Calculated properties

compound; space group; method; result; measured
tetragonal double perovskite Sr2ZnWO6; -; r2SCAN meta-GGA; V/N 12 Å^3/atom; Sr2ZnWO6 (Fm-3m): volume = 12.59 Å³/atom (diffraction)
Al8P5Sb3; Pm; MS-B86bl; computed E_gap 0.7 eV; -
Be1 Mg1 S4 Zn2; R3m; DFT (PBEsol); "single-crystal elastic constant C13 45.23 GPa; single-crystal elastic constant C33 148.7 GPa; single-crystal elastic constant C44 24.15 GPa; Poisson's ratio (Voigt–Reuss–Hill average) 0.321; polycrystalline longitudinal elastic wave velocity vl 5.977 km s⁻¹; shear sound speed (polycrystalline) 3.072 km s⁻¹"; -
Ir1 Ni3 Sc2; R-3m; TM; DOS near EF (about ±0.2 eV) 0.953 states/eV per atom; -